When HfTaAu in P4/nmm, No. 129 is calculated with LAK, the mean atomic volume is 19.7 Å³ per atom.
We ran vdW-DF2 on ordered Sr0.25Ca0.75S in P4/mmm, No. 123 (uniaxial strain ε = -0.75% along [110]) (remark: without LO-TO splitting) and found that its maximum zone-center phonon frequency (no LO-TO splitting) is 277 1/cm.
We ran GFN1-xTB (tight binding) on Zr2S in P63/mmc (-1.5% uniaxial strain along [0001]) (remark: without LO-TO splitting) and found that its maximum zone-center phonon frequency (no LO-TO splitting) is 165 1/cm.
Experimentally, NiS (R3m) has a volume of 14.02 Å³/atom (diffraction). We ran r²SCAN on NiS in Fm-3m, No. 225 and found that its mean atomic volume is 13.0 Å³ per atom.
In the lab, GaSe (R3m) shows a band gap of 2.0 eV. When gamma-GaSe in R3m, No. 160 is calculated with LDA, the calculated lowest direct band-gap energy E_dir is 0.771 eV.
When Ni2GaAl in Fm-3m is calculated with PBEsol, the B_0 is 177 GPa.
When Sn3Ge4C in P3m1 (+2% uniaxial strain along [0001], other dimensions held) is calculated with HSE06, the energy difference ΔE with respect to the unstrained lattice is 4.698 meV per atom and the applied uniaxial stress (σ > 0 for tension) is 3.043 GPa.
When chalcostibite CuSbS2 (-1.5% biaxial strain parallel to (001)) is calculated with PET-MAD-S 1.6 (machine-learned potential), the energy difference ΔE with respect to the unstrained lattice is 2.826 meV per atom and the average in-plane stress (σ_xx + σ_yy)/2 (tensile > 0) is -1.461 GPa.
When Zr4ZnC2Sb in P-6m2, No. 187 is calculated with PBEsol, the elastic stiffness coefficient c33 is 200.9 GPa, the elastic stiffness coefficient c44 is 49.66 GPa, the Poisson's ratio from the Hill-averaged bulk and shear moduli is 0.314, the polycrystalline longitudinal elastic wave velocity v_l is 5.349 km/s, the S-wave velocity of the polycrystalline material is 2.787 km/s and the Debye temperature from elastic wave velocities is 361.1 K.
When Sr2AuAs in R3m, No. 160 is calculated with r²SCAN, the formation energy from the elements is -1.04 eV/atom.
We ran PET-OMat-S (machine-learned potential) on L12 MnPt3 (under biaxial strain of +1.6% in the (110) plane, other dimensions fixed) and found that its lowest zone-center optical phonon frequency (negative if imaginary) is 102.0 1/cm.
In experiments on ZrGeO4 (I41/a), the volume is 10.41 Å³/atom (diffraction). We ran PBEsol on ZrGeO4 in I41/amd, No. 141 and found that its mean atomic volume is 11.7 Å³ per atom.
We ran r²SCAN on Zr4W in I4/m (on the lattice of Ti4W) and found that its density of states within about 0.2 eV of the Fermi energy is 1.019 states/eV per atom.
We ran PBEsol on CaYSn2 in P4/mmm, No. 123 and found that its formation energy from the elements is -0.68 eV/atom.
We ran CAM-B3LYP on Bi3O4I in P4/mmm, No. 123 and found that its calculated band gap is 4.74 eV.
We ran r²SCAN on CdHg2Zn2S5 in I-4m2, No. 119 and found that its calculated band gap is 0.96 eV.